DFT results

According to DFT-r2SCAN, the (100) intermetallic TiTaAl4 surface (P2/m) (slab thickness = 6.0 Å) has a calculated band gap of 0.0 eV. At the HSE06@PBE level, the (100) surface plane of aluminum gallium nitride AlGa2N3 (Imm2) (slab thickness = 7.9 Å) shows an IP of 6.5 eV. At the PET-OMat-S+D3(BJ) (machine-learned potential) level, a neutral In-site vacancy (site 1 of 2) in ordered In0.5Ga0.25Al0.25N (P3m1) (32-atom supercell, referenced to the pure elements) shows a formation enthalpy of 6.1 eV. At the PBE+U level, the barium hafnium oxide Ba3HfO5 (I4/mcm) shows a conduction-band effective mass of 0.40 mₑ. At the DFT-PBE level, the (001) MoSi2-type Ti2Zn surface (I4/mmm) (slab thickness = 10.7 Å) shows a DOS near E_F (about ±0.2 eV) of 1.362 states/eV per atom. At the PBE+D3(BJ) level, a sheet of Sb2S3 (R-3m) (2 layers) shows an average distance from each atom to its closest neighbor of 2.707 angstrom, a distance between the outermost atomic planes of 15.58 angstrom and a mean spacing of neighbouring layers of 9.085 angstrom. At the DFT-PBEsol level, B6N3AsP2 (Cm) shows a length of lattice vector a of 15.19 angstrom, a b-axis length of 2.894 angstrom and a unit cell dimension c of 4.823 angstrom. At the DFT-PBE level, the (100) surface plane of titanium vanadium oxide TiVO4 (P-421m) (slab thickness = 4.6 Å) shows a DOS near E_F (about ±0.2 eV) of 0.355 states/eV per atom, a spin polarization around the Fermi energy of 98.28 % and a largest local spin magnetic moment μ_spin of 0.886 μB. According to DFT-PBEsol, a neutral Mo-site vacancy in ordered W0.5Mo0.5S2 (P-6m2) (24-atom supercell, referenced to the pure elements) (remark: doubtful: it includes the strain energy of another functional's geometry) has a formation enthalpy of 7.0 eV. Experimentally, bulk AgAlTe2 (I-42d) has a band gap of 2.27 eV. According to DFT-PBEsol, the (11-20) surface plane of silver aluminum telluride AgAlTe2 (P3m1) (slab thickness = 8.8 Å) has a calculated lowest direct bandgap of 1.340 eV. According to GFN1-xTB (tight binding), Sb incorporated on the W sublattice in NbWS3Se (P3m1) (1 of 4 replaced) (remark: doubtful: it relaxed to a cell whose proportions differ from the given one's by over 8%) has a DOS near E_F (about ±0.4 eV) of 0.686 states/eV per atom. At the DFT (LDA) level, β-InGaO3 shows a heat of formation of -2.0 eV per atom. At the DFT-r2SCAN level, Sb incorporated on the Cd sublattice in cadmium indium aluminum oxide CdInAlO4 (Imma) (1 of 4 replaced) (remark: doubtful: it includes the strain energy of another functional's geometry) shows a substitution energy of 2.2 eV. At the DFT-PBEsol level, a neutral Sb-on-Pt antisite (next to 6 Bi) in Pt4Bi7Sb (R3) (24-atom cell) shows an avg. 1NN radial relaxation around the defect (+ outward, − inward) of 0.198 angstrom and a max. displacement of host atoms of 0.199 angstrom. At the DFT-PBE level, AgGaO2 (P3m1) shows a mean Fermi velocity ⟨v_F⟩ of 1.284 10⁵ m/s, a Voigt–Reuss–Hill shear modulus of 20.24 GPa, an isotropic Young's modulus in the Voigt–Reuss–Hill (VRH) scheme of 56.40 GPa, an elastic stiffness c11 of 116.8 GPa, an elastic stiffness c12 of 68.11 GPa and an elastic stiffness c13 of 62.67 GPa. According to DFT-PBEsol, the hafnium tantalum ruthenium oxide HfTaRu2O8 (C2/m) (remark: doubtful) has a heat of formation of -2.1 eV per atom. According to DFT-PBE, the (11-20) Zr4CN3 surface (R-3m) (slab thickness = 8.2 Å) has an E_surf of 2.7 J/m2. According to DFT-PBEsol, GaAlN2 (P4/mmm) has a V/N of 9 Å3/atom. At the DFT-PBE level, the (111) vacancy-ordered double perovskite Rb2WCl6 surface (slab thickness = 5.7 Å) shows an E_vac − E_F of 3.7 eV. At the WC level, the (100) surface plane of tungsten arsenide WAs2 (C2/m) (slab thickness = 4.0 Å) (remark: doubtful: it includes the strain energy of another functional's geometry) shows an E_surf of 1.4 J/m2. At the DFT-PBE level, the (100) alpha-WP2 surface (slab thickness = 3.7 Å) (remark: doubtful: it includes the strain energy of another functional's geometry) shows an E_surf of 1.5 J/m2. At the rev-vdW-DF2 level, a sheet of MoSSe (P-3m1) (3 layers) (remark: doubtful) shows an IP of 4.8 eV. At the LAK level, a 2D slab of GeS2 shows an IP of 6.2 eV. In the lab, Na2MgSn (P63/mmc) shows a volume of 27.85 Å³/atom (293 K, diffraction). According to DFT-PBEsol, Na2MgSn (P63/mmc) has a V/N of 27 Å3/atom.